Simulation summary

Within optB86b-vdW, Te_{Sb} (site 3 of 4) in Ga8As3Sb5 (Amm2) (1/10 substitution) (remark: doubtful: it includes the strain energy of another functional's geometry) is found to have a substitution energy of 0.04 eV. Within HSE, a neutral Hf vacancy in HfWN (P3m1) (27-atom cell) is found to have a density of states within about 0.4 eV of the Fermi level of 0.312 states/eV per atom. Measurements on undoped YTaO4 (C2/c) find a band gap of 5.0 eV (transmittance). Within MS1, Al_{Ta} in M-type yttrium tantalate (1/4 substitution) is found to have a computed widest gap near the Fermi level of 3.539 eV and a computed gap between filled and empty levels of 0.767 eV. Within HISS, GdNiAl(10-10) (P-62m) (17.7 Å slab) is found to have a work function of 2.93 eV. The (100) surface of NbW2Mo8 (C2/m) (16.8 Å film) was studied in BLYP (remark: doubtful: it includes the strain energy of another functional's geometry), where its surface energy equals 2.85 J/m2. Pt_{Ge} in Hf3Ge2 (P4/mbm) (1/12 substitution) was studied in GGA-PBEsol, where its density of states within about 0.4 eV of the Fermi level equals 0.698 states/eV per atom. Within HSE, Va_{P}^{0} (next to 2 Ga and 2 In) in In2Ga2P3Sb (P1) (32-atom host supercell, chemical potentials taken from the elemental phases) is found to have a formation energy of 2.38 eV. Within r2SCAN+D4+SOC, a neutral C interstitial in Bi4As3 (R-3m) (28-atom cell, Bi-rich) (remark: doubtful: it includes the strain energy of another functional's geometry) is found to have a formation energy of 2.79 eV.